Calculated properties

* Mg2ZrGeO6 (R3): SevenNet-l3i5 (machine-learned potential) Hill shear modulus 73.90 GPa, E_Hill 189.0 GPa, elastic modulus C11 280.4 GPa, elastic modulus C12 125.3 GPa, elastic modulus C13 73.24 GPa, elastic modulus C33 207.1 GPa
* NbAlO4 (P-4m2, #115): optB88-vdW mean atomic volume 10.0 Å3/atom
* CsSn4As3 (P4/mmm): DFT-LDA density 5.705 g/cm³, average nearest-neighbor distance ⟨dNN⟩ 2.979 Å, lattice parameter a 4.861 Å, lattice constant c 10.25 Å, mean Sn-site bond distance (CN = 8) 3.168 Å
* TiHfSr2O6 (I4/m, #87): r²SCAN (remark: doubtful) electron effective mass m* 0.81 m_e
* 211 MAX phase AlZr2C: SevenNet-0 (machine-learned potential) mean atomic volume 17.6 Å3/atom
* P2Te3 (Pnma, #62), -3% (100) biaxial strain: r2SCAN+D3(BJ) (remark: doubtful: so small a gap may close between the k-points) calculated electronic band gap 0.05 eV
* Föppl-structure LiO, +1.5% (0001) biaxial strain: GW (G0W0 from PBE) calculated minimum direct band gap 5.361 eV [measured: unstrained LiO (P63/mmc): optical gap = 3.0 eV (powder, 295 K, UV/Vis diffuse reflectance)]
* LiCoGa2 (Fm-3m): SevenNet-0 (machine-learned potential) longitudinal acoustic velocity (polycrystalline average) 4.398 km s⁻¹, S-wave velocity of the polycrystalline material 1.645 km s⁻¹, Debye characteristic temperature from elastic data 238.1 K
* Al3AgSn (Cm), at 10 GPa: rSCAN mean atomic volume 16.8 Å3/atom
* InAlPAs (P3m1), +4.5% uniaxial strain along [11-20]: PET-MAD-S 1.6 (machine-learned potential) mean atomic volume 24.8 Å3/atom
* Ga3Ti2Hf3 (P63/mcm, #193), ε_biax = +2.4% in the (0001) plane, all other strains zero: DFT-LDA ΔE vs. the undeformed cell 20.37 meV/atom, average of the two in-plane principal stresses (tension taken as positive) 7.736 GPa
* ZnMgO2 (Pmn21, #31), [001] axis strained uniaxially by -2.4%: rigid-ion Morse (force field) mean atomic volume 11.8 Å3/atom
* InAlO3 (R32), +0.5% biaxial strain in the (0001) plane: PBE+D3(BJ) electron effective mass m* 0.26 m_e
* NbTiC2 (P-6m2, #187): PET-OMat-S (machine-learned potential) enthalpy of formation -0.15 eV per atom
* Mo2W3N5 (P-6m2, #187), +1.6% strain along [11-20], no Poisson relaxation: GGA-PBEsol calculated electronic band gap 0.00 eV
* CaHgBi (F-43m), on the lattice of CaAuBi: PET-MAD-S 1.6 (machine-learned potential) lowest zone-center optical phonon frequency (negative if imaginary) 101.4 cm⁻¹
* TaBaTe3 (P63/mmc, #194), pressurized to 3 GPa: GGA-PBEsol DOS within ~0.2 eV of EF 0.428 states/eV per atom
* GaSe, two-dimensional (2D) nanosheet, +4% equibiaxial in-plane strain: r²SCAN (remark: without LO-TO splitting) maximum zone-center phonon frequency (no LO-TO splitting) 294 cm⁻¹
* alpha-Ta, pressurized to 4 GPa: GGA-PBEsol mean atomic volume 17.4 Å3/atom [measured: Ta (Im-3m) at ambient pressure: volume = 18.01 Å³/atom (diffraction)]
* α-Sr2VO4 (I4/mmm): optB86b-vdW DOS within ~0.2 eV of EF 0.327 states/eV per atom, spin polarization near the Fermi level 82.68 %, maximum site-projected spin moment 0.751 μB
* HfO2 (Pca21, #29), +2% (001) biaxial strain: SevenNet-0 (machine-learned potential) mean atomic volume 11.6 Å3/atom [measured: unstrained HfO2 (P21/c): volume = 11.53 Å³/atom (diffraction)]
* TaTiC2 (P4/mmm, #123): MACE-MPA-0 (machine-learned potential) lowest zone-center optical phonon frequency (negative if imaginary) 191.7 cm⁻¹
* GeBi3SbTe7 (P3m1): GGA-PBEsol electron effective mass m* 0.11 m_e
* Nb2Si3C5 (R3m, #160): GGA-PBEsol mean atomic volume 11.7 Å3/atom
* CdI2-type MgBr2 (P-3m1, #164), ε_biax = +1% in the (0001) plane, all other strains zero: PBE+D3(BJ) (remark: without LO-TO splitting) maximum zone-center phonon frequency (no LO-TO splitting) 296 cm⁻¹
* WS3 (P6/mmm, #191): PET-OMAD-S (machine-learned potential) elastic modulus C44 16.71 GPa, VRH Poisson's ratio 0.286, longitudinal acoustic velocity (polycrystalline average) 5.434 km s⁻¹, S-wave velocity of the polycrystalline material 2.977 km s⁻¹, Debye characteristic temperature from elastic data 329.4 K
* PtCo2Fe (P2/m, #10): GGA-PBEsol mean Pt-site bond distance (CN = 12) 2.578 Å
* Ca2SiCO6 (R32, #155), +2.4% (0001) biaxial strain: GGA-PBE calculated electronic band gap 3.61 eV
* InLiO2 (R-3m, #166), [0001] axis strained uniaxially by -0.75%: GGA-PBEsol mean lateral strain ε_lat 0.101 %
* SnGe4Si7 (Cm), +0.75% uniaxial strain along [010]: mBJ direction-averaged hole mass mh (harmonic mean) 0.204 m_e
* 18R-ZnS, +1.5% (0001) biaxial strain: GGA-PBE ΔE vs. the undeformed cell 3.689 meV/atom, average of the two in-plane principal stresses (tension taken as positive) 2.090 GPa
* Ni2GeSi (P21, #4), -0.5% (001) biaxial strain: GGA-PBE DOS within ~0.2 eV of EF 0.362 states/eV per atom